Simulation summary

Calculations on Fe4Co3NiPt4 [Imm2, orthorhombic] with r2SCAN meta-GGA yield a magnetization M of 1.67 μ_B/atom.
With HSE06 hybrid DFT, we obtain for Rb at the Na position (RbNa) in double perovskite NaMgLaWO6 [C2/m, monoclinic] (1/4 substitution) a calculated maximum gap around the Fermi energy of 4.579 eV and a calculated electronic gap between occupied and empty levels of 4.579 eV.
Calculations on Sc2RhGa3 [P63/mmc] with r2SCAN meta-GGA yield a lattice parameter a of 5.255 angstrom and a cell length c of 8.341 angstrom.
With optPBE-vdW, we obtain for Ga at the Sn position (GaSn) in Ba5In2Sn [Fmmm, orthorhombic] (1/4 substitution) a substitutional energy of 1.13 eV.
With r2SCAN meta-GGA, we obtain for langasite-type Ba3Ga3Si2NbO14 a lattice parameter a of 8.537 angstrom and a cell length c of 5.200 angstrom. In the lab, Ba3Ga3Si2NbO14 (P321) shows a = 8.511, c = 5.194 Å (single crystal, 296 K, single-crystal X-ray diffraction).
With HSE12, we obtain for the (100) face of Na4LiI5 [Immm, orthorhombic] (d_slab = 8.9 Å) a calculated E_g (direct) of 4.597 eV.
Calculations on chalcopyrite-type zinc silicon diphosphide with HSE06 hybrid DFT yield a calculated maximum gap around the Fermi energy of 1.977 eV and a calculated electronic gap between occupied and empty levels of 1.977 eV. When it is measured, the band gap is 2.13 eV (77 K, pseudodirect or indirect, weak, E perpendicular to c, possibly defect-related, absorption).
With DFT (PBEsol), we obtain for the (100) face of Rh4CoNi5 [C2/m, monoclinic] (d_slab = 19.1 Å) a surface energy of 2.67 J m⁻².
With r2SCAN+rVV10, we obtain for Sr6TiMnSn2O14 [Amm2] an electron band mass of 0.50 m₀.
Calculations on Al4SbP3 [P-43m, cubic] with HSE06 hybrid DFT yield an incompressibility of 80 GPa.
Calculations on O at the N position (ON) in W2NCl8 [P-1, triclinic] (1/4 substitution) with BEEF-vdW yield an electronic DOS in a window of about ±0.4 eV centered on the Fermi energy of 0.630 states/eV per atom.
Calculations on the (10-10) face of CaPtAl [P-62m, hexagonal] (d_slab = 5.9 Å) with PET-OMat-S (machine-learned potential) yield a surface energy of 0.92 J m⁻².
With WC, we obtain for a (010)-oriented film of CaMg5Sn6 (t_film ≈ 14 Å, surface ∥ parent {110}_tet) (remark: doubtful) an electronic DOS in a window of about ±0.2 eV centered on the Fermi energy of 0.442 states/eV per atom.
Calculations on Ag at the Au position (AgAu) (next to 2 Au, 3 In and 4 Sb) in Au4In3Sb [Pmm2, orthorhombic] (1/16 substitution) with PET-MAD-S 1.6 (machine-learned potential) (remark: doubtful: it relaxed to a cell whose proportions differ from the given one's by over 8%) yield a substitutional energy of 0.29 eV.
Calculations on Hf3S2Se3Te [Cm, monoclinic] with vdW-DF3-opt1 (remark: doubtful: the gap is so narrow that the bands may be crossed or inverted) yield a calculated E_g (direct) of 0.308 eV.
Calculations on the (010) face of strontium zincate [Pnma, orthorhombic] (d_slab = 5.0 Å) with HSE06 hybrid DFT yield an ionisation energy of 4.83 eV.
With MACE-MPA-0 (machine-learned potential), we obtain for the neutral Pb vacancy (VPb) in Pb2AlTaO6 [Fm-3m, cubic] (30-atom supercell, elemental reference states) a formation energy of 3.44 eV.
With PET-OMAD-S (machine-learned potential), we obtain for Al2TeSe4 [I4/m] a formation energy from the elements of -0.59 eV per atom.
Calculations on the (10-11) face of Pd2CuIn4 [R-3m, rhombohedral] (d_slab = 7.3 Å) with r2SCAN+SOC yield an electronic DOS in a window of about ±0.2 eV centered on the Fermi energy of 0.411 states/eV per atom.
With EV93, we obtain for the (110) face of MgNi2H3 [Cmce, orthorhombic] (d_slab = 8.0 Å) a vacuum work function of 3.47 eV.
Calculations on Sn at the In position (SnIn) in Sr8MgIn2 [Immm, orthorhombic] (1/6 substitution) with HSE06 hybrid DFT (remark: doubtful: it includes the strain energy of another functional's geometry) yield a substitutional energy of -0.55 eV.
Calculations on a (11-20) film of KZnP (about 8 Å thick, with Rb for the outermost K) with N12-SX yield a calculated E_gap of 2.11 eV.
With DFT (PBEsol), we obtain for the (110) surface of Cd2SPo [I-42d] (6.7 Å film) an electron affinity of 3.99 eV.
With PBEsol+DMFT, we obtain for Sc3Ru2Ni [P4/mmm, tetragonal] a highest long-lived on-site d-electron moment in the paramagnetic (PM) phase of 0.044 Bohr magnetons and a largest instantaneous d-shell magnetic moment of 1.419 Bohr magnetons.